First-principles data

According to DFT-r2SCAN, the nickel iron oxide Ni₇Fe₁₀O₂₄ (C2/m, No. 12) has a bulk modulus of 188 GPa.
At the r²SCAN+rVV10 level, the niobium manganese hydride Nb₂MnH₂ (P3̄, No. 147) (without spin polarization) shows a density of 7.99 g/cm³, a cohesive energy of 4.28 eV/atom and a states at Fermi level of 0.735 per eV per atom.
According to r²SCAN+rVV10, the aluminum zirconium selenide AlZr₂Se₆ (C2/m, No. 12) has a density of 5.00 g/cm³, an energy above competing phases of 42 meV/atom and a cohesive energy of 4.84 eV/atom.
According to derived from the RPA on formation and cohesion (on r²SCAN's orbitals), La3Sc2AlO9 (P-1) has a formation energy per O atom by the RPA of -6.21 eV.
Experiment gives CuO (C2/c) a volume of 10.13 Å³/atom (diffraction). According to r²SCAN+U, cupric oxide (P6₂22, No. 180) has a volume of 10 Å³ per atom.
At the r²SCAN+U+rVV10 level, NiSb₂O₄ (P2₁/c, No. 14) shows a net moment of 0.0 μB per atom.
According to r²SCAN+rVV10, Sn₂SiN₄ (Fd3̄m, No. 227) has a volume of 11 Å³ per atom.
At the DFT-r2SCAN level, the Cs-Ag-Bi compound Cs₃Ag₃Bi₂ (Cmce, No. 64) shows a net moment of 0.0 μB per atom.